Simulation summary

formula	symmetry	case	expt.	method	remark	result
OS$_3$Zn$_4$	#156	biaxial ε$_∥$ = -1%, (0001) plane	-	GGA-PBE	doubtful: it includes the strain energy of another functional's geometry	strain energy per atom 7.291 meV/atom
antifluorite dipotassium sulfide	-	-	volume 33.65 Å³/atom (diffraction)	PET-OMat-S (machine-learned potential)	-	volume 34.7 A^3/atom
Ta5WC6	Cmmm	-1.5% uniaxial strain along [001]	-	GGA-PBE	-	maximum distance from W to its first-shell neighbors 2.241 angstrom; average strain perpendicular to the loading direction 0.177 %
AlGaSe$_3$	#8	-	-	GGA-PBE	-	formation energy -0.66 eV atom⁻¹
cubic RbCdF3 (rubidium cadmium fluoride)	Pm-3m	on the lattice of CsCdF3	-	PBE+D4	doubtful	reciprocal of the direction-averaged inverse hole effective mass 1.021 m_e
ScGaO3	C2/m	+3.38% shear strain between [001] and [010]	-	GGA-PBEsol	-	mean nearest-neighbour distance 1.888 angstrom; minimum distance from Ga to its nearest neighbors 1.838 angstrom; maximum distance from Ga to its first-shell neighbors 1.866 angstrom
O$_5$TiW	#107	-	-	RPBE	doubtful	average electron effective mass 0.39 m_e
L10 iron palladium	-	7.5 GPa	FePd (P4/mmm) at ambient pressure: ordered moment 3.01 μB (for Fe, extrapolated from room temperature to 0 K, by neutron diffraction)	r²SCAN	-	DOS within ~0.2 eV of E$_F$ 0.583 states/eV per atom; Fermi velocity averaged over the Fermi surface 5.243 10⁵ m/s; spin polarization near E$_F$ -56.87 %; highest spin moment of any atom 3.184 μB
CuSn5O6	P4mm	+2.4% biaxial strain in the (001) plane, other dimensions held	-	rev-vdW-DF2	-	mean nearest-neighbour distance 2.198 angstrom; minimum distance from O to its nearest neighbors 1.990 angstrom; maximum distance from O to its first-shell neighbors 2.288 angstrom
zircon-type lutetium orthophosphate	-	-	-	r²SCAN	-	frequency of the lowest Γ-point optical mode (negative values denote imaginary frequencies) 120.1 1/cm
Ba$_3$N	#193	[0001] axis strained uniaxially by +1%	-	PW91	-	DOS within ~0.2 eV of E$_F$ 0.782 states/eV per atom
CF$_5$Y$_3$	#189	6 GPa	-	GGA-PBEsol	-	volume 13.1 A^3/atom
AlBiIn$_4$P$_4$	#8	-	-	SevenNet-0 (machine-learned potential)	-	frequency of the lowest Γ-point optical mode (negative values denote imaginary frequencies) 37.36 1/cm
ordered Si$_{0.5}$Sn$_{0.5}$	#186	-	-	GGA-PBEsol	-	length of lattice vector a 4.225 angstrom; c-axis length 6.962 angstrom; density ρ 4.529 g/cc; mean nearest-neighbour distance 2.592 angstrom; minimum distance from Sn to its nearest neighbors 2.592 angstrom; maximum distance from Sn to its first-shell neighbors 2.606 angstrom
CuPdSn$_8$	#21	[100] axis strained uniaxially by -1.2%	-	GGA-PBE	-	DOS within ~0.2 eV of E$_F$ 0.417 states/eV per atom; σ (uniaxial, tension positive) -0.637 GPa
cubic BZO	#221	biaxial ε$_∥$ = -3%, (001) plane	-	RPBE	-	average electron effective mass 0.51 m_e
CHf$_2$N	#12	cell parameters taken from Nb$_2$CN	-	DFT-LDA	-	DOS within ~0.2 eV of E$_F$ 0.208 states/eV per atom
TaCo2	Fd-3m	-	-	WC	-	computed energy gap 0.00 eV
chromium(III) arsenate (CrAsO$_4$)	#82	-	-	r²SCAN	-	volume 16.0 A^3/atom
ordered In$_{0.25}$Al$_{0.75}$Sb	#25	biaxial ε$_∥$ = -0.75%, (100) plane	-	HSE06@PBE	-	computed energy gap 1.36 eV
GeSn$_2$Te$_3$	#164	[1$\bar{1}$00] axis strained uniaxially by +2.4%	-	DFT-LDA	-	strain energy per atom 1.460 meV/atom; σ (uniaxial, tension positive) 0.799 GPa
beta-diniobium nitride	-	biaxial ε$_∥$ = -2.4%, (0001) plane	unstrained Nb2N (phase not stated): band gap 0 eV (a metal, no gap)	GGA-PBE	-	computed energy gap 0.00 eV
TiMo3CN3	P3m1	-1.6% biaxial strain in the (0001) plane	-	vdW-DF-cx	-	computed energy gap 0.00 eV
GdTl$_3$	#221	-	formation enthalpy -35.22 kcal/mol (AuCu3 type, 298 K, DTA)	GGA-PBE	-	formation energy -0.25 eV atom⁻¹
Pb2SeTe	Pm	+3% biaxial strain in the (010) plane	-	GGA-PBE	-	average electron effective mass 0.29 m_e
SSe$_5$Ti$_3$	-	ultrathin sheet	-	GGA-PBE	-	computed energy gap 0.55 eV
cubic lanthanum aluminum oxide	#221	+3% uniaxial deformation along [110], cell otherwise fixed	unstrained LaAlO3 (R-3c): band gap 5.6 eV (single crystal, optical measurement)	GGA-PBEsol	-	computed min. direct gap 3.252 eV
ordered Na$_{0.4}$Li$_{0.6}$F	#139	biaxial ε$_∥$ = -3%, (001) plane	-	GGA-PBEsol	-	volume 9.7 A^3/atom
ordered CoW$_{0.5}$Mo$_{0.5}$O$_4$	#3	-	-	PBEsol+U	-	highest spin moment of any atom 2.698 μB
Zr2P2ClBr	-	sheet, +1% biaxial strain in its plane	-	optB88-vdW	doubtful	IP 4.49 eV
NiTa$_6$Zn	#200	-	-	GGA-PBEsol	-	volume 16.4 A^3/atom
NbO$_6$RuSr$_2$	#12	biaxial ε$_∥$ = +1.6%, (001) plane	-	RPBE	-	computed energy gap 0.00 eV